First-principles data

trigonal LaAl₂Ge₂ (P-3m1, No. 164), +1% axial strain in the [0001] direction / DFT (PBEsol) / room-temperature resistivity: 22.2 μΩ·cm
rock salt yttrium monosulfide (Fm-3m, No. 225) / DFT (r2SCAN) / room-temperature resistivity: 25.6 μΩ·cm
tetragonal TiTaCN (P4/mmm, No. 123) / DFT (PBEsol) / room-temperature resistivity: 17.5 μΩ·cm
tetragonal WGeSi (I4mm, No. 107) / DFT (PBEsol) / room-temperature resistivity: 15.4 μΩ·cm
trigonal HfTi₂C₂N (P-3m1, No. 164) / DFT (r2SCAN) / room-temperature resistivity: 15.4 μΩ·cm
β-brass (CuZn) (Pm-3m, No. 221), at a pressure of 12 GPa / DFT (r2SCAN) / room-temperature resistivity: 3.0 μΩ·cm; vs measured: CuZn (Pm-3m) at ambient pressure: resistivity = 6 μΩ cm (298 K)
cubic titanium monocarbide, at a pressure of 3 GPa / DFT (PBEsol) / room-temperature resistivity: 11.9 μΩ·cm; vs measured: TiC (NaCl type, Fm-3m) at ambient pressure: resistivity = 52 μΩ cm (298 K)
AlB2-type ScB2 (P6/mmm) / DFT (PBEsol) / room-temperature resistivity: 7.8 μΩ·cm; vs measured: resistivity = 55 μΩ cm
hcp Hf (P63/mmc), +3% shear strain between [0001] and [11-20] / DFT (PBEsol) / room-temperature resistivity: 31.9 μΩ·cm; vs measured: unstrained Hf (hcp, P63/mmc): resistivity = 30 μΩ cm (273 K)
trigonal AgAl (P3m1, No. 156) / DFT (PBEsol) / room-temperature resistivity: 9.0 μΩ·cm
fcc copper, (001) plane strained biaxially by +0.75% / DFT (r2SCAN) / room-temperature resistivity: 1.7 μΩ·cm; vs measured: unstrained Cu (Fm-3m): resistivity = 1.72 μΩ cm (bulk)
tetragonal iridium dioxide (IrO₂) (P4₂/mnm, No. 136) / DFT (r2SCAN) / room-temperature resistivity: 8.6 μΩ·cm; vs measured: resistivity = 30 μΩ cm (295 K)
hexagonal rhenium diboride (P6₃/mmc, No. 194), at a pressure of 16 GPa / DFT (r2SCAN) / room-temperature resistivity: 5.1 μΩ·cm
trigonal WMoCSi (P3m1, No. 156) / DFT (r2SCAN) / room-temperature resistivity: 23.1 μΩ·cm
fluorite-type AuGa₂ / DFT (PBEsol) / room-temperature resistivity: 9.6 μΩ·cm; vs measured: resistivity = 13 μΩ cm (295 K, quoted from Jan et al.)
Nb₂AlC MAX phase, +2.4% axial strain in the [0001] direction / DFT (PBEsol) / room-temperature resistivity: 15.9 μΩ·cm; vs measured: unstrained Nb2AlC (211 MAX phase, P63/mmc): resistivity = 39 μΩ cm (300 K)
tetragonal Ta₃Ru₂Al (P4/mmm, No. 123) / DFT (PBEsol) / room-temperature resistivity: 46.8 μΩ·cm
hexagonal PtCu₃ (P-6m2, No. 187) / DFT (PBEsol) (remark: doubtful) / room-temperature resistivity: 3.2 μΩ·cm; vs measured: PtCu3 (Fm-3m): resistivity = 1.8 μΩ cm (298 K, disordered, phonon part only)
alpha-calcium / DFT (PBEsol) / room-temperature resistivity: 9.6 μΩ·cm; vs measured: resistivity = 3.43 μΩ cm (293 K)
trigonal TaRuCN (P3m1, No. 156) / DFT (PBEsol) (remark: doubtful) / room-temperature resistivity: 91.5 μΩ·cm
hexagonal Au₂InSn (P-6m2, No. 187), in the Au₂AgSn lattice / DFT (r2SCAN) / room-temperature resistivity: 10.8 μΩ·cm
C15 HfW₂ (Fd-3m, No. 227) / DFT (PBEsol) / room-temperature resistivity: 11.1 μΩ·cm
hexagonal nickel antimonide / DFT (PBEsol) / room-temperature resistivity: 8.9 μΩ·cm
NiCuAl2 (P4/mmm), on the lattice of RuCuAl2 / DFT (r2SCAN) / room-temperature resistivity: 8.3 μΩ·cm